Simulation summary

C4 Si2 Ta3 Ti3 (P3m1), biaxial ε$_{∥}$ = +1.5%, (10$\bar{1}$0) plane; PBEsol; lattice constant c: 17.95 Å; density: 8.809 g/cm³; mean distance to the nearest neighbour: 2.230 Å; shortest distance from Ta to its first shell of neighbours: 2.150 Å; longest distance from Ta to its first shell of neighbours: 2.232 Å; strain normal to the (10-10) plane: -1.276 %
hexagonal-diamond germanium, biaxial ε$_{∥}$ = -2.4%, (10$\bar{1}$0) plane; PBEsol; lattice constant c: 6.448 Å; density: 5.434 g/cm³; mean distance to the nearest neighbour: 2.429 Å; shortest distance from Ge to its first shell of neighbours: 2.429 Å; longest distance from Ge to its first shell of neighbours: 2.448 Å; strain normal to the (10-10) plane: 1.404 % [expt.: Ge (P63/mmc): a = 3.986, c = 6.577 Å (nanostructure, synchrotron X-ray diffraction); unstrained Ge (Fd-3m): density 5.323 g/cm³ (at STP)]
tetragonal potassium bifluoride, uniaxially strained by +0.75% along [100]; PBE; lattice constant c: 6.900 Å; density: 2.271 g/cm³; mean distance to the nearest neighbour: 1.565 Å; shortest distance from H to its first shell of neighbours: 1.152 Å; longest distance from H to its first shell of neighbours: 1.152 Å; mean transverse strain: -0.218 % [expt.: unstrained KHF2 (I4/mcm): density 2.37 g/cm³; unstrained KHF2 (tetragonal, I4/mcm): a = 5.681, c = 6.824 Å]
Mg6P3As (R-3m); PBEsol (remark: doubtful); lattice constant c: 10.28 Å
ordered TiPtSi$_{0.5}$Ge$_{0.5}$ (P$\bar{4}$m2), uniaxially strained by -1.2% along [100]; PBEsol; lattice constant c: 5.926 Å; density: 9.625 g/cm³; mean distance to the nearest neighbour: 2.529 Å; shortest distance from Pt to its first shell of neighbours: 2.512 Å; longest distance from Pt to its first shell of neighbours: 2.572 Å; mean transverse strain: 0.391 %
Ge9Si7 (P3m1), +1.5% biaxial strain in the (10-10) plane; PBE; lattice constant c: 26.40 Å; density: 3.893 g/cm³; mean distance to the nearest neighbour: 2.426 Å; shortest distance from Si to its first shell of neighbours: 2.381 Å; longest distance from Si to its first shell of neighbours: 2.474 Å; strain normal to the (10-10) plane: -0.606 %
potassium niobate (KNbO$_{3}$) (P4mm); PBE (remark: doubtful); lattice constant c: 4.207 Å [expt.: a = 3.997, c = 4.063 Å (tetragonal)]
famatinite Ga$_{0.75}$Al$_{0.25}$As, uniaxially strained by +3% along [100]; PBEsol; lattice constant c: 11.27 Å; density: 4.779 g/cm³; mean distance to the nearest neighbour: 2.471 Å; shortest distance from As to its first shell of neighbours: 2.469 Å; longest distance from As to its first shell of neighbours: 2.476 Å; mean transverse strain: -0.920 %